TPSS predicts that a two-dimensional (2D) nanosheet of CdBr$_{2}$ has an electron affinity χ of 4.0 eV.
LDA gives YTaO$_{4}$ in No. 115 (remark: doubtful) a harmonic average of the effective mass of holes over crystal directions of 1.267 m₀.
GGA-PBE gives TaNb$_{5}$Mo$_{6}$Al$_{4}$ in No. 5 (+1.2% equibiaxial strain in (001)) a V/N of 17 Å^3/atom.
Experimentally, ZnO (P63mc) has a formation enthalpy of -348.28 kJ/mol (298.15 K). SevenNet-0+D3(BJ) (machine-learned potential) gives rocksalt ZnO in No. 225 a formation energy from the elements of -1.4 eV per atom.
HSEsol predicts that GaAl$_{4}$PAs$_{4}$ in No. 160 (+2% (0001) biaxial strain, out-of-plane dimension fixed) has a theoretical band gap of 1.7 eV.
Experiment gives Ni (Fm-3m) a shear modulus of 75.8 GPa (polycrystal, 293 K, soft), a Young's modulus of 199.5 GPa (293 K, unmagnetised, soft) and a C11 of 247 GPa (fcc). GGA-PBEsol predicts that Ni has a density of states within about 0.2 eV of the Fermi energy of 1.665 states/eV per atom, a mean carrier speed at the Fermi energy of 2.836 10⁵ m/s, a spin polarisation near the Fermi level of -79.34 %, an arithmetic mean of the Voigt and Reuss shear moduli of 106.2 GPa, a modulus of elasticity (Hill average) of 275.7 GPa and a second-order elastic constant C$_{11}$ of 314.9 GPa.
GGA-PBE predicts that SrCu$_{2}$Ga in No. 166 (under uniaxial strain of +0.5% in the [0001] direction) has a density of states within about 0.2 eV of the Fermi energy of 0.479 states/eV per atom and a mean carrier speed at the Fermi energy of 6.315 10⁵ m/s.
vdW-DF gives CaHfAu$_{8}$Sb$_{4}$ in No. 12 a density of states within about 0.4 eV of the Fermi energy of 0.412 states/eV per atom.
MACE-MPA-0+D3(BJ) (machine-learned potential) gives ordered Mo$_{0.5}$W$_{0.5}$Se$_{2}$ in No. 164 (under uniaxial strain of -1.2% in the [11$\bar{2}$0] direction) a V/N of 20 Å^3/atom.
GGA-PBEsol predicts that CdZnGa$_{4}$O$_{8}$ in No. 216 has an electron effective mass of 0.21 m₀.
PET-OMAD-S (machine-learned potential) gives Pt$_{2}$AgZn in No. 123 a second-order elastic constant C$_{44}$ of 74.62 GPa, a Poisson's ratio ν$_{H}$ in the Hill approximation of 0.369, a polycrystalline P-wave velocity of 3.946 km s⁻¹, a polycrystalline transverse sound velocity of 1.796 km s⁻¹ and a Debye temperature from elastic wave velocities of 245.5 K.
LDA gives AlPS$_{4}$ in No. 23 (+1.6% equibiaxial strain in (001)) a strain energy E$_{s}$ of 2.256 meV/atom and an average in-plane normal stress (+ tensile, − compressive) of 1.001 GPa.
r2SCAN+D3(BJ) predicts that Nb$_{2}$WMoSe$_{8}$ in No. 25 (+0.5% equibiaxial strain in (010)) has a density of states within about 0.4 eV of the Fermi energy of 0.478 states/eV per atom.
GLLB-SC gives Zn2STe in R3m (-1.6% biaxial strain in the (0001) plane) an electron effective mass of 0.16 m₀.
r2SCAN+rVV10 predicts that Pb$_{3}$Zr$_{2}$TiO$_{9}$ in No. 38 (-4.5% equibiaxial strain in (100)) has a harmonic average of the effective mass of holes over crystal directions of 0.585 m₀, a strain energy E$_{s}$ of 49.62 meV/atom and an average in-plane normal stress (+ tensile, − compressive) of -14.05 GPa.
WC predicts that ZnGaAlO$_{4}$ in No. 160 ([11$\bar{2}$0]–[1$\bar{1}$00] shear strain: +3.38%) has a theoretical E$_{g}$^dir of 1.835 eV.
Experiment gives unstrained CuI (F-43m) a volume of 29.08 Å³/atom (diffraction). PET-OMAD-S (machine-learned potential) predicts that γ-CuI in No. 216 (-2.25% equibiaxial strain in (111)) has a V/N of 26 Å^3/atom.
GGA-PBE predicts that TiNiAl2 in I4/mmm (+4.5% uniaxial strain along [001], other dimensions held) has a net spin moment of 0.3 μB/atom.
GGA-PBE predicts that rocksalt LaP (remark: without LO-TO splitting) has a highest Γ-point phonon frequency of 155 cm-1.
r²SCAN predicts that TaVO$_{4}$ in No. 65 (+1.6% equibiaxial strain in (001)) (remark: doubtful: it includes the strain energy of another functional's geometry) has a strain energy E$_{s}$ of 12.39 meV/atom.
PBE+D3(BJ) predicts that HfVSe$_{4}$ in No. 10 (+0.75% equibiaxial strain in (100)) has a V/N of 22 Å^3/atom.
GGA-PBE predicts that Ga$_{2}$AlInAs$_{3}$Sb in No. 25 has a density of states within about 0.2 eV of the Fermi energy of 0.011 states/eV per atom.
LDA predicts that Li2PdO2 in C2/m (remark: doubtful: it includes the strain energy of another functional's geometry) has a formation energy from the elements of -1.5 eV per atom.
GGA-PBE predicts that ordered Si$_{0.25}$Ge$_{0.75}$ in No. 160 has a formation energy from the elements of 0.0 eV per atom.
GFN1-xTB (tight binding) gives ordered Ge$_{0.75}$Sn$_{0.25}$ in No. 156 (remark: without LO-TO splitting) a highest Γ-point phonon frequency of 239 cm-1.
Experimentally, ZrV2 (Fd-3m) has a = 7.416 Å (MgCu2 type) and a density of 6.4 g/cm³. r²SCAN predicts that C15 ZrV$_{2}$ has an a-axis length of 7.331 angstrom, a calculated density of 6.510 g/cm³, a mean nearest-neighbour (NN) spacing of 2.741 angstrom, a distance from zirconium to the closest atom in its first coordination shell of 3.039 angstrom and a maximum distance from Zr to its first-shell neighbors of 3.175 angstrom.
rev-vdW-DF2 predicts that HfTaC$_{2}$ in No. 123 has a Debye temperature from elastic wave velocities of 581.7 K.
GLLB-SC predicts that Cd$_{2}$ZnF$_{6}$ in No. 71 (under 6 GPa pressure) has an electron effective mass of 0.46 m₀.
LDA predicts that Hf$_{2}$CAs in No. 166 has a calculated density of 12.15 g/cm³, a mean nearest-neighbour (NN) spacing of 2.398 angstrom, an a-axis length of 3.398 angstrom, a c-axis lattice parameter of 18.20 angstrom and a mean As-site bond distance (CN = 6) of 2.678 angstrom.
GGA-PBEsol gives HfZrGe$_{2}$O$_{8}$ in No. 82 a theoretical band gap of 4.1 eV.
GGA-PBEsol gives InBSF$_{4}$ in No. 216 (remark: doubtful) a density of states within about 0.2 eV of the Fermi energy of 0.073 states/eV per atom.
Stillinger-Weber (force field) predicts that HgZnSTe in No. 156 (under 3 GPa pressure) has a V/N of 25 Å^3/atom.